* Ge2SbAlTe5 (P3m1), +1% biaxial strain in the (0001) plane: LDA average volume per atom 27 Å³ per atom
* B2NP (P-3m1), at 1 GPa: GFN1-xTB (tight binding) density of states N(E) averaged over approximately E<sub>F</sub> ± 0.2 eV 0.136 states/eV per atom
* NaLaZr<sub>2</sub>O<sub>6</sub> (Fm-3m, No. 225): GGA-PBE (remark: doubtful: it includes the strain energy of another functional's geometry) enthalpy of formation -3.1 eV per atom
* PbSnBr<sub>6</sub> (P312, No. 149): rev-vdW-DF2 enthalpy of formation -1.0 eV per atom
* rhombohedral CrCl<sub>3</sub>, [11-20] axis strained uniaxially by -1.5%: r2SCAN+rVV10 lattice parameter along the a axis 5.957 Å, unit-cell parameter c 17.28 Å, mass per unit volume 3.001 g cm⁻³, mean nearest-neighbor separation 2.339 Å, minimum first-shell coordination distance d<sub>min</sub> of Cl 2.337 Å, longest Cl bond length in the first coordination shell 2.346 Å; vs expt.: unstrained CrCl3 (FeCl3 type, R-3): a = 6 Å; unstrained CrCl3 (phase not stated): density 2.8 g/cm³
* SrPd<sub>2</sub>As<sub>2</sub> (I4/mmm, No. 139), under 4 GPa pressure: LDA relative volume change -3.588 %
* BN (Fmm2, No. 42), under 3 GPa pressure: rev-vdW-DF2 calculated minimum direct band gap 4.506 eV; vs expt.: BN (hexagonal (layered), P63/mmc): smallest direct gap 6.42 eV (film, 300 K, photocurrent excitation spectroscopy)
* HfSnO4 (Cmmm), +2.4% biaxial strain in the (001) plane, other dimensions held: CHGNet 0.3.0+D3(BJ) (machine-learned potential) frequency of the lowest Γ-point optical mode (negative values denote imaginary frequencies) 98.93 cm⁻¹
* Mg<sub>3</sub>Si<sub>2</sub>GeSb<sub>6</sub> (P31m, No. 157): r²SCAN enthalpy of formation 0.0 eV per atom
* ZrCrN<sub>2</sub> (P-3m1, No. 164): WC (remark: not the ground state) calculated energy gap 0.0 eV
* TaMo (Cmmm, No. 65), +1.5% isotropic strain within the (100) plane: GGA-PBE (remark: without LO-TO splitting) maximum zone-center phonon frequency (no LO-TO splitting) 206 cm⁻¹
* Ba<sub>2</sub>ZrTiO<sub>6</sub> (P4/mmm, No. 123), -3% isotropic strain within the (001) plane: GGA-PBE lattice parameter along the a axis 4.028 Å, unit-cell parameter c 8.403 Å, mass per unit volume 6.208 g cm⁻³, mean nearest-neighbor separation 2.178 Å, minimum first-shell coordination distance d<sub>min</sub> of O 2.003 Å, longest O bond length in the first coordination shell 2.199 Å
* TaHf<sub>2</sub>WO<sub>8</sub> (Cmm2, No. 35): GGA-PBEsol average volume per atom 12 Å³ per atom
* Zn6SnSe7 (I4/mmm): GGA-PBE average volume per atom 21 Å³ per atom
* NbW<sub>2</sub>Ga<sub>6</sub> (C222, No. 21): PET-MAD-S 1.6 (machine-learned potential) average volume per atom 15 Å³ per atom
* ZrTaNb<sub>4</sub>N<sub>6</sub> (P3m1, No. 156), -1.5% isotropic strain within the (0001) plane: GGA-PBEsol average volume per atom 10 Å³ per atom
* KAlF4 (I-4m2): PET-MAD-S 1.6 (machine-learned potential) Voigt–Reuss–Hill shear modulus 11.14 GPa, aggregate Young's modulus Y (VRH) 29.32 GPa, elastic modulus C<sub>11</sub> 49.27 GPa, elastic modulus C<sub>12</sub> 25.66 GPa, elastic modulus C<sub>13</sub> 15.15 GPa, elastic modulus C<sub>33</sub> 35.85 GPa
* Zn<sub>2</sub>HfSiO<sub>6</sub> (R3, No. 146): GGA-PBEsol electron effective mass m* 0.36 m_e
* antiperovskite AlCo<sub>3</sub>C, same cell size and shape as MgCo<sub>3</sub>C: GGA-PBEsol net magnetic moment μ 0.0 μB/atom
* ScN (P63/mmc), +0.75% biaxial strain in the (0001) plane: GGA-PBE reciprocal of the direction-averaged inverse hole effective mass 0.345 m_e, strain energy per atom 1.414 meV/atom, average of the two in-plane principal stresses (tension taken as positive) 2.357 GPa
* SnWO5 (Pmn21), at 3 GPa: PBE0@PBE calculated minimum direct band gap 3.619 eV
* LiNO3 (R-3c, No. 167): r²SCAN (remark: without LO-TO splitting) maximum zone-center phonon frequency (no LO-TO splitting) 1406 cm⁻¹; vs expt.: highest zone-centre phonon 1385 cm⁻¹ (single crystal, polarized Raman spectroscopy)
* CuGaSSe (Cc, No. 9), +1.2% isotropic strain within the (100) plane: PET-MAD-S 1.6 (machine-learned potential) average volume per atom 20 Å³ per atom
* CdMnO<sub>2</sub> (R-3m, No. 166): AM05 net magnetic moment μ 1.2 μB/atom
* trirutile-type Li<sub>2</sub>TiF<sub>6</sub>, -1.5% isotropic strain within the (001) plane: GGA-PBEsol strain energy per atom 1.870 meV/atom, average of the two in-plane principal stresses (tension taken as positive) -1.888 GPa
* ZrTiS<sub>4</sub> (I-4m2, No. 119), +1% isotropic strain within the (110) plane: PET-OMat-S (machine-learned potential) strain energy per atom 0.835 meV/atom, average of the two in-plane principal stresses (tension taken as positive) 0.597 GPa
* Hg<sub>2</sub>Zn<sub>3</sub>S<sub>4</sub>Se (R3m, No. 160): GGA-PBEsol mass per unit volume 6.000 g cm⁻³, mean nearest-neighbor separation 2.397 Å, lattice parameter along the a axis 3.961 Å, unit-cell parameter c 49.15 Å, mean distance between the mercury site and the 4 closest atoms 2.514 Å
* Zn4GeSi3N8 (P-4): MACE-MPA-0+D3(BJ) (machine-learned potential) enthalpy of formation -0.8 eV per atom
* IrCo<sub>3</sub>GeSi<sub>3</sub> (R3, No. 146), under 4.5 GPa pressure: GGA-PBEsol lattice parameter along the a axis 6.337 Å, unit-cell parameter c 7.874 Å, mass per unit volume 9.568 g cm⁻³, mean nearest-neighbor separation 2.336 Å
* TaVO4 (Cmmm): GGA-PBE density of states N(E) averaged over approximately E<sub>F</sub> ± 0.2 eV 0.517 states/eV per atom, spin polarization near the Fermi level 94.60 %, maximum local spin moment 1.755 Bohr magnetons
* NiAs-type MoN, [0001] axis strained uniaxially by -2.4%: GGA-PBE average transverse strain 0.703 %
* B2 LuAu (Pm-3m), +3% biaxial strain in the (001) plane, other dimensions held: r²SCAN mean nearest-neighbor separation 3.100 Å, minimum first-shell coordination distance d<sub>min</sub> of Lu 3.100 Å, longest Lu bond length in the first coordination shell 3.100 Å